Simulation summary

formula, symmetry, system, method, remark, result, lab value
In₂SnF₄, #139, -, rev-vdW-DF2, -, formation energy -2.01 eV per atom, -
TiCoNiZn, #216, -, RPA@PBEsol, doubtful: it includes the strain energy of another functional's geometry, formation energy -0.33 eV per atom, -
BaNb₂O₆, #51, "+1.6% equibiaxial strain in (010), other strain components zero", TPSSh, -, calculated smallest direct gap 3.372 eV, "unstrained BaNb2O6 (C2221): band gap = 3.84 eV (powder, diffuse reflectance)"
CuFeBr2I2, P1, +2% biaxial strain in the (010) plane, r2SCAN+rVV10, doubtful: it relaxed to a cell whose proportions differ from the given one's by over 8%, electron effective mass 5.09 electron masses, -